Computed values

Q: What does r2SCAN+rVV10 give for rhombohedral Bi2Te3 (R-3m)?
A: The net magnetic moment is 0.00 μB per atom.

Task: estimate the QSGW result for antiperovskite Sr₃SnO (#221).
Answer: least direct gap by QSGW 0.37 eV

Q: What does r2SCAN+U give for Sr₂NiMoO₆ (#87)?
A: The largest atomic moment is 1.70 μB, the magnetisation is 0.00 T and the lead of parallel spins over the best other order is -17 meV per magnetic atom.
Measurements on it find an ordered moment of 1.92 μB (for Ni, 2 K, neutron powder diffraction).

Q: What does DFT-r2SCAN give for EuGaGe (#194)?
A: The largest atomic moment is 6.80 μB, the magnetisation is 0.00 T, the size of the spin polarisation at Fermi level is 0.00 % and the lead of parallel spins over the best other order is -9 meV per magnetic atom.

Task: estimate the vdW-DF-cx result for ordered HfTe₀.₈₇₅Se₄.₁₂₅ (#12) (spin polarization neglected).
Answer: formation energy -0.64 eV per atom

Task: estimate the DFT-r2SCAN result for Hf2Mn (Fd-3m) (no spin).
Answer: density 12.83 g/cm³, cohesive energy 5.25 eV/atom and states at Fermi level 0.49 per eV per atom

Q: What does DFT-r2SCAN give for Fe2Al13 (P-1)?
A: The calculated band gap is 0.00 eV.

Q: What does DFT-HSE06 give for PbTiO₄ (#13)?
A: The calculated least direct gap is 3.47 eV, the density is 7.55 g/cm³ and the energy above competing phases is 29 meV/atom.

Q: What does DFT-r2SCAN give for a nickel interstitial in Fe₅B₂ (#65) (remark: with one B atom pushed out of its site, with the framework broken)?
A: The binding energy of one added Ni atom is -3.29 eV.

Q: What does DFT-r2SCAN give for Zr₃CdN (#221)?
A: The net magnetic moment is 0.00 μB per atom.

Q: What does DFT-r2SCAN give for a dilute Au impurity in Co₈Ga (#139)?
A: The heat of solution of Au is 0.75 eV, the heat of solution of Au at saturation is 0.81 eV and the change of volume by one atom of Au is 4.3 Å³.

Task: estimate the DFT-r2SCAN result for Mg4Cu (I4/m).
Answer: formation energy -0.01 eV per atom

Q: What does DFT-r2SCAN give for Sr18Co12O35 (P1)?
A: The calculated band gap is 0.22 eV.

Q: What does DFT-r2SCAN give for hexacelsian (BaAl₂Si₂O₈) (#147)?
A: The net magnetic moment is 0.00 μB per atom.

Task: estimate the r2SCAN+rVV10, against HSE06's band edges result for a magnesium interstitial in ordered Sb₂Se₀.₇₅S₂.₂₅ (#2).
Answer: defect's donor level, below the conduction-band bottom 0.46 eV and defect's deepest level, from the nearer band edge 0.46 eV

Q: What does PBE0 give for Ba5Sc6O14 (Cmc21)?
A: The calculated least direct gap is 5.81 eV, the calculated band gap with spin-orbit coupling is 5.80 eV, the density is 4.25 g/cm³ and the energy above competing phases is 101 meV/atom.

Q: What does r2SCAN+rVV10 give for HgIn₆Te₄ (#2)?
A: The shear modulus is 12 GPa and the Young's modulus is 32 GPa.

Task: estimate the r2SCAN+rVV10 result for Zr₂GeAsTe₂ (#115).
Answer: net magnetic moment 0.00 μB per atom

Task: estimate the DD-r2SCANH with spin-orbit coupling result for Zn₃SeS₂ (#9).
Answer: excess of the least direct gap over the band gap by DD-r2SCANH 0.00 eV

Q: What does r2SCAN+rVV10 give for the (110) facet of PtTe₇Se₃₂ (#1) (remark: perhaps lowered by a distortion)?
A: The surface energy is 0.19 J/m².

Q: What does derived from the study of a defect (r2SCAN, against HSE06's band edges), and from the study of self-trapping (r2SCAN, with the carrier's self-interaction removed) give for Sr₃(BO₃)₂ (#167)?
A: The cost of replacing a hole by a proton is -0.54 eV.

Q: What does DFT-r2SCAN give for Y₂MgS₄ (#62)?
A: The electronic permittivity by r2SCAN is 4.99.

Q: What does DFT-r2SCAN give for an aluminum interstitial in L12 Cu₃Ag (remark: with the framework broken)?
A: The binding energy of one added Al atom is -0.38 eV.

Task: estimate the DFT-r2SCAN result for Ta2FeAl3 (P63/mmc).
Answer: volume 14.8 Å³ per atom